DFT results

Crystal & Space group & System & Theory & Remark & Result & experiment \\
\hline
Al$_{4}$Ca$_{2}$CuPd(010) & Amm2, #38 & 4.2 Å film & PBEsol & - & vacuum work function 3.19 eV & - \\
Co$_{2}$Cu$_{9}$Sb & P$\bar{3}$m1, #164 & - & r2SCAN & not the ground state & formation energy per atom 0.14 eV per atom & - \\
MgAgCu2 & I4/mmm & (100) surface, 9.6 Å film & r2SCAN & - & mean nearest-neighbour distance 2.637 Å; geometric slab thickness excluding atomic radii 8.029 Å; shortest interatomic distance 2.566 Å & - \\
In$_{8}$SSe$_{3}$Te$_{4}$ & P3m1, #156 & Sb atom occupying a Te lattice site (Sb$_\text{Te}$) (site 1 of 4), 1 in 12 & HLE16 & doubtful: the moment doesn't fit the electron count, so bands are partly filled on this k-mesh & net μ$_{spin}$ per cell 0.640 μB; largest single-site spin moment (m$_{max}$) 0.065 μB & - \\
ZnCd4S4Se & P1 & - & HSE06 & - & atomic volume 24.9 Å3/atom & - \\
Co$_{2}$Ge$_{3}$O$_{8}$ & C2/m, #12 & Al atom occupying a Ge lattice site (Al$_\text{Ge}$) (site 2 of 2), 1 in 6 & r2SCAN & - & a-axis length 9.680 Å; length of lattice vector b 5.697 Å; c-axis lattice parameter 4.903 Å; average of the 6 shortest interatomic distances from the doping site 1.919 Å; relative change in volume per atom -1.347 % & - \\
GaTi$_{3}$(001) & Pmmn, #59 & 10.2 Å film & PBEsol & - & electronic DOS in a window of about ±0.2 eV centered on the Fermi energy 0.984 states/eV per atom & - \\
Mg$_{3}$SnZn$_{2}$ & P4/mmm, #123 & - & PET-MAD-S 1.6 (machine-learned potential) & - & Voigt–Reuss–Hill shear modulus 15.45 GPa; Young's modulus (Voigt–Reuss–Hill average) 41.83 GPa; elastic constant C$_{11}$ 65.98 GPa; elastic constant C$_{12}$ 33.57 GPa; elastic constant C$_{13}$ 42.47 GPa; elastic constant C$_{33}$ 59.00 GPa & - \\
CrO$_{4}$Pd(100) & Cmmm, #65 & 9.4 Å film & r2SCAN+rVV10 & - & electronic DOS in a window of about ±0.2 eV centered on the Fermi energy 0.353 states/eV per atom; spin polarization near the Fermi level 83.73 %; largest single-site spin moment (m$_{max}$) 2.102 μB & - \\
Hf2Zr2Al3 & Cmmm & neutral Zr vacancy, 28-atom cell, from the pure elements & r2SCAN & - & defect formation energy 4.12 eV & - \\
Ge$_{2}$Sc & Cmcm, #63 & Al atom occupying a Ge lattice site (Al$_\text{Ge}$) (next to 2 Ge and 6 Sc), 1 in 36 & AM05 & doubtful: it includes the strain energy of another functional's geometry & substitutional energy 0.72 eV & - \\
H$_{6}$PtRb$_{2}$(110) & Fm$\bar{3}$m, #225 & 11.9 Å film & sX-LDA & doubtful: it includes the strain energy of another functional's geometry & surface energy per unit area 0.23 J/m^2 & - \\
Ag$_{3}$Cu$_{2}$(101) & P4/nmm, #129 & 5.6 Å film & PBEsol & - & vacuum work function 4.57 eV & - \\
Ag4CuIn & P4/mmm & - & MACE-MPA-0 (machine-learned potential) & - & Voigt–Reuss–Hill shear modulus 15.75 GPa; Young's modulus (Voigt–Reuss–Hill average) 44.06 GPa; elastic constant C$_{11}$ 86.86 GPa; elastic constant C$_{12}$ 61.17 GPa; elastic constant C$_{13}$ 69.46 GPa; elastic constant C$_{33}$ 79.67 GPa & - \\
ferroelectric orthorhombic O$_{2}$Zr & - & Fe atom occupying a Zr lattice site (Fe$_\text{Zr}$), 1 in 8 & PBEsol & - & net μ$_{spin}$ per cell 4 μB; largest single-site spin moment (m$_{max}$) 2.942 μB & - \\
AlCsTe$_{3}$ & P2$_{1}$/c, #14 & neutral Te self-interstitial (Te$_\text{i}$), 40-atom cell & M08-SO & - & theoretical largest eigenvalue gap in the neighborhood of the Fermi level 3.815 eV; theoretical occupied-unoccupied gap 3.815 eV & - \\
In$_{7}$Se$_{8}$V & P$\bar{6}$m2, #187 & close pair & rVV10 & - & defect–defect interaction energy (negative if attractive) 0.621 eV & - \\
Ba$_{2}$In$_{3}$SnZn$_{4}$ & C222, #21 & Ga atom occupying a Zn lattice site (Ga$_\text{Zn}$) (site 2 of 3), 1 in 12 & HSE06 & - & substitutional energy -0.32 eV & - \\
InN$_{2}$Sc & Pmc2$_{1}$, #26 & - & HSE06 & - & theoretical smallest valence-to-conduction band gap at the same k-point 3.297 eV & - \\
CdS$_{3}$SeZn$_{3}$ & Pma2, #28 & neutral Se vacancy defect (Vac$_\text{Se}$), 32-atom cell & r2SCAN & - & theoretical largest eigenvalue gap in the neighborhood of the Fermi level 2.298 eV; theoretical occupied-unoccupied gap 2.298 eV & - \\
fluorite-type Al$_{2}$Au & - & - & r2SCAN+D3(BJ) & - & electronic DOS in a window of about ±0.4 eV centered on the Fermi energy 0.289 states/eV per atom & - \\
Ga$_{2}$Te$_{5}$ & I4/m, #87 & Sn atom occupying a Te lattice site (Sn$_\text{Te}$) (4-fold site), 1 in 20 & MACE-MPA-0 (machine-learned potential) & - & substitutional energy -0.26 eV & - \\
GaGeMn(001) & I4/mmm, #139 & 11.5 Å film & r2SCAN & doubtful & surface energy per unit area 0.97 J/m^2 & - \\
AuInNiSn(010) & C2/m, #12 & 8.3 Å film & vdW-DF-cx & - & theoretical energy band gap 0.00 eV & - \\
ScNi5Ga7 & Imm2 & Si substituting for Ga (next to 7 Ga, 6 Ni and 1 Sc), 14.3% Si & BEEF-vdW & doubtful: the average over energy may be far from the value at the Fermi level itself, and can even change the other way & electronic DOS in a window of about ±0.4 eV centered on the Fermi energy 0.468 states/eV per atom & - \\
PtAuAl4 & P4/mmm & Cd substituting for Al, 1 in 16 & AM05 & - & electronic DOS in a window of about ±0.4 eV centered on the Fermi energy 0.359 states/eV per atom & - \\
RbKSrCr2O8 & R3m & - & r2SCAN & - & electron effective mass m* 2.98 m_0 & - \\
AgCNO & Cmcm, #63 & Cu atom occupying an Ag lattice site (Cu$_\text{Ag}$), 12.5% Cu & HSE06+D3 & - & theoretical largest eigenvalue gap in the neighborhood of the Fermi level 3.472 eV; theoretical occupied-unoccupied gap 3.472 eV & undoped AgCNO (Cmcm): optical gap 4.0 eV (optical) \\
B$_{4}$HfY & P$\bar{3}$m1, #164 & Zr atom occupying a Hf lattice site (Zr$_\text{Hf}$), 1 in 9 & PET-OMat-S (machine-learned potential) & - & substitutional energy 0.07 eV & - \\
RhSb$_{2}$Ti$_{5}$(101) & I4/mcm, #140 & 11.5 Å film & PBEsol & - & surface energy per unit area 1.74 J/m^2 & - \\
low-cristobalite AlO$_{4}$P(110) & - & 5.1 Å film & PBEsol & - & conduction band minimum below the vacuum level 2.73 eV & - \\
NP$_{7}$Si$_{8}$ & Cm, #8 & - & HSE06 & - & theoretical energy band gap 0.71 eV & - \\